According to PBEsol, In3AlN2As2 (space group Cm) has an E_form of -0.2 eV/atom.
According to PBEsol, Y2CoCu (space group P4/mmm) (remark: not the ground state) has an E_form of -0.2 eV/atom.
According to BEEF-vdW, Na2MgZrSeS3 (space group C2/m) (C2/m order with 50% unlike pairs) (remark: doubtful: it includes the strain energy of another functional's geometry) has an E_form of -1.5 eV/atom.
At the PET-OMAD-S (machine-learned potential) level, BeCd3S2Se2 (space group R3m) shows an E_form of -0.6 eV/atom.
At the PBEsol level, Mn4C3O (space group Cmmm) shows an E_form of -0.2 eV/atom.
At the RPA@r²SCAN level, ordered Sc0.5Ga0.5N (space group R-3m) shows an E_form of -1.1 eV/atom.
According to r²SCAN, Ti2Ag5 (space group I4/mmm) has an E_form of 0.0 eV/atom.
According to AM05, Hf3Pt (space group Cmcm) (remark: doubtful: it includes the strain energy of another functional's geometry) has an E_form of -0.5 eV/atom.
According to SevenNet-0 (machine-learned potential), Sr3Pb2O7 (space group Cmcm) has an E_form of -1.9 eV/atom.
According to HSE06+D3(BJ), Sc2GeAt2 (space group R-3m) (remark: doubtful: it includes the strain energy of another functional's geometry) has an E_form of -1.3 eV/atom.
At the vdW-DF-cx level, TiMoMn4 (space group F-43m) (remark: doubtful: it includes the strain energy of another functional's geometry) shows an E_form of -0.2 eV/atom.
At the r²SCAN level, MgLaNi2Sb2 (space group P-3m1) shows an E_form of -0.7 eV/atom.
According to PBEsol, Pb2Cd2S3Te (space group P4mm) has an E_form of -0.4 eV/atom.
According to HSE06, LiCd2GaS4 (space group I-42m) has an E_form of -0.9 eV/atom.
At the r²SCAN level, Fe2Pt7 (space group Fmmm) shows an E_form of -0.3 eV/atom.
At the AM05 level, Pd2PtCd2O8 (space group C2/m) (remark: doubtful: it includes the strain energy of another functional's geometry) shows an E_form of -0.6 eV/atom.
According to PBEsol, ZnMg2S3 (space group P3m1) has an E_form of -1.2 eV/atom.
At the HSE06 level, Cd3HgZn4Te8 (space group R3m) shows an E_form of -0.5 eV/atom.
According to SevenNet-0+D3(BJ) (machine-learned potential), CdAl4Se7 (space group C2/c) has an E_form of -0.8 eV/atom.
According to LDA, ordered HgSe0.8Te0.2 (space group P3m1) (remark: doubtful: it includes the strain energy of another functional's geometry) has an E_form of -0.2 eV/atom.
At the RPA@r²SCAN level, chalcopyrite ZnSnN2 (space group I-42d) shows an E_form of -0.1 eV/atom.
According to HSE06, Nb4Mn4Ni4Tl3Ga (space group P-43m) (remark: not the ground state; doubtful) has an E_form of 0.2 eV/atom.
At the LDA level, BaNbB4 (space group P6/mmm) shows an E_form of -0.4 eV/atom.
According to r²SCAN, AuGaS2 (space group I-42d) has an E_form of -0.5 eV/atom.
According to AM05, ZnRhF6 (space group R-3) (remark: doubtful: it includes the strain energy of another functional's geometry) has an E_form of -1.8 eV/atom.
According to PET-OMat-S (machine-learned potential), Y2IrPd3 (space group R-3m) has an E_form of -0.8 eV/atom.
At the HSE06+D3(BJ) level, C10H12Sb2O4 (space group P-1) shows an E_form of -0.2 eV/atom.
According to PBEsol, SiGeO4 (space group P21/c) has an E_form of -2.3 eV/atom.
According to PBEsol, ordered Cd0.2Hg0.8S (space group I-4) has an E_form of -0.3 eV/atom.
At the r²SCAN+rVV10 level, PbAl2ZrO6 (space group R32) shows an E_form of -2.9 eV/atom.
At the LDA level, Ge2Bi2Te5 (space group P1) (P1 order with 61% unlike pairs) (remark: doubtful: it includes the strain energy of another functional's geometry) shows an E_form of -0.1 eV/atom. In the lab, Ge2Bi2Te5 (P-3m1) shows a formation enthalpy of -0.2418 eV/atom (powder, 298 K, EMF of concentration cells).
According to r²SCAN+D3(BJ), C10H8ClP3 (space group P-1) has an E_form of 0.1 eV/atom.